At the PBEsol level, Ga5As2Sb3 in R-3m shows an enthalpy of formation of -0.01 eV atom⁻¹.

According to vdW-DF-cx, La$_2$Te$_2$S in No. 166 (+1.5% biaxial strain in the (0001) plane) has a theoretical energy gap of 1.15 eV.

According to HSE06, Cd$_2$Hg$_2$Zn$_4$SeS$_7$ in No. 6 (+1.5% shear strain between [010] and [001]) has a theoretical energy gap of 1.73 eV.

According to PBEsol, MnCo$_3$ in No. 194 (+2% biaxial strain in the (0001) plane) has a cell volume per atom of 10.3 Å³ per atom.

At the r2SCAN level, CoGeO3 in Cmcm (remark: not the ground state) shows a theoretical energy gap of 1.36 eV.

According to LDA, bismuthinite (Bi$_2$S$_3$) (+3% biaxial strain in the (100) plane, other dimensions held) has a harmonic average of the effective mass of holes over crystal directions of 1.816 m_0.

According to PET-OMAD-S (machine-learned potential), Au$_2$In$_2$Sb in No. 164 has an enthalpy of formation of -0.12 eV atom⁻¹.

According to PET-MAD-S 1.6 (machine-learned potential), In$_2$Ga$_2$Al$_3$As$_7$ in No. 160 has a stiffness matrix element C44 of 31.10 GPa, a Poisson's ratio (Voigt–Reuss–Hill average) of 0.264, an empirical Vickers hardness estimate of 5.281 GPa, a speed of sound (longitudinal, polycrystalline) of 4.801 km/s, a transverse elastic wave velocity in the polycrystal of 2.719 km/s and a θ$_D$ from the mean sound velocity of 310.2 K.

According to PET-OMAD-S (machine-learned potential), Ta5Ge2C3 in R-3m has a minimum optical phonon frequency ω$_{min}$ at the Γ point (imaginary modes negative) of 64.09 cm-1.

At the PBEsol level, GaSc$_2$N$_3$ in No. 38 (on the lattice of GaAl2N3) shows an electron effective mass m* of 0.52 m_0.

At the PBEsol level, rutile MnF2 in P42/mnm (remark: without LO-TO splitting) shows an ω$_{max}$(Γ) of 458 cm-1. As measured, it has a highest zone-centre phonon of 476 cm⁻¹ (polarized Raman scattering at room temperature).

According to PBEsol, TiAl2 in Cmmm has a theoretical energy gap of 0.00 eV.

At the SevenNet-0 (machine-learned potential) level, Ga$_6$P$_2$NSb$_3$ in No. 156 shows a minimum optical phonon frequency ω$_{min}$ at the Γ point (imaginary modes negative) of -54.85 cm-1.

At the PET-OMat-S (machine-learned potential) level, SrAu$_3$Ga$_2$ in No. 191 shows a minimum optical phonon frequency ω$_{min}$ at the Γ point (imaginary modes negative) of 11.60 cm-1.

According to r2SCAN, CuIF$_6$ in No. 156 has an electronic density of states near the Fermi level (within about 0.4 eV) of 0.356 states/eV per atom and an energy relative to the R$\bar{3}$ ordering of 46.08 meV per atom.

At the HSE06 level, CdLi$_2$SiTe$_4$ in No. 121 shows a theoretical energy gap of 2.09 eV.

According to PET-MAD-S 1.6 (machine-learned potential), CaLaInSn in No. 38 has a VRH shear modulus G of 26.33 GPa, a Young's modulus (Voigt–Reuss–Hill average) of 66.31 GPa, a Poisson's ratio (Voigt–Reuss–Hill average) of 0.259, a speed of sound (longitudinal, polycrystalline) of 3.840 km/s, a transverse elastic wave velocity in the polycrystal of 2.190 km/s and a θ$_D$ from the mean sound velocity of 230.2 K.

According to r2SCAN, B$_4$NP$_2$As in No. 6 (remark: doubtful) has an electron effective mass m* of 0.50 m_0.

At the LDA level, YNiCu in No. 51 (+2% biaxial strain in the (100) plane, other dimensions held) shows a theoretical energy gap of 0.00 eV.

According to BEEF-vdW, Fe8Ag in I4/mmm (spins ferromagnetic) has an electronic density of states near the Fermi level (within about 0.2 eV) of 0.832 states/eV per atom, an electron spin polarization in an energy window around E$_F$ of -60.63 % and a highest spin moment of any atom of 2.591 μ_B.

According to r2SCAN+rVV10, LaMnO3 in P4/mbm has a magnetic moment per atom of 0.80 μB/atom.

At the BEEF-vdW level, Ca$_2$Au$_2$Cu$_3$ in No. 12 (+2.4% uniaxial strain along [001]) shows an electronic density of states near the Fermi level (within about 0.2 eV) of 0.316 states/eV per atom.

At the r2SCAN level, CaCoSb2 in P4/nmm (at 6 GPa) shows a theoretical energy gap of 0.00 eV.

At the r2SCAN level, Gd$_3$Co$_2$Zn in No. 123 shows a minimum optical phonon frequency ω$_{min}$ at the Γ point (imaginary modes negative) of 55.48 cm-1.

According to PBEsol, ScCuPb in No. 189 (-0.8% biaxial strain in the (10-10) plane) has a theoretical energy gap of 0.00 eV.

At the HSE06 level, A15 V$_3$Co (+2% biaxial strain in the (110) plane, other dimensions held) shows an electronic density of states near the Fermi level (within about 0.2 eV) of 0.346 states/eV per atom, a strain energy per atom of 16.03 meV per atom and a half-trace of the in-plane stress tensor (compression negative) of 10.26 GPa.

At the PBEsol level, TaNb11 in Immm (+1% biaxial strain in the (010) plane) shows a cell volume per atom of 17.6 Å³ per atom.

At the r2SCAN level, La$_2$MnRu$_3$As$_4$ in No. 115 (on the lattice of La2MnCo3As4) shows an average distance from each atom to its closest neighbor of 2.585 Å and a d$_{avg}$ (Ru site to first-shell neighbours) of 2.439 Å.

At the PET-OMat-S (machine-learned potential) level, Zn$_8$Sn in No. 139 (remark: doubtful: the cell is unstable against strain in DFT) shows a stiffness matrix element C11 of 55.39 GPa, a stiffness matrix element C12 of 84.19 GPa, a stiffness matrix element C13 of 33.26 GPa, a stiffness matrix element C33 of 111.0 GPa and a stiffness matrix element C44 of -10.10 GPa.

At the PBEsol level, cubic pyrochlore Ca$_2$Ta$_2$O$_7$ (-2% biaxial strain in the (001) plane) shows a harmonic average of the effective mass of holes over crystal directions of 1.536 m_0, a strain energy per atom of 10.59 meV per atom and a half-trace of the in-plane stress tensor (compression negative) of -6.439 GPa.

At the rVV10 level, C22H14N2 in P21/c (at 4 GPa) shows a cell volume per atom of 7.9 Å³ per atom. In experiments on C22H14N2 (P21/c) at ambient pressure, the volume is 9.59 Å³/atom (293 K, diffraction).

According to LDA, Li$_2$MgBr$_4$ in No. 65 (-0.8% uniaxial strain along [010]) has a cell volume per atom of 21.4 Å³ per atom.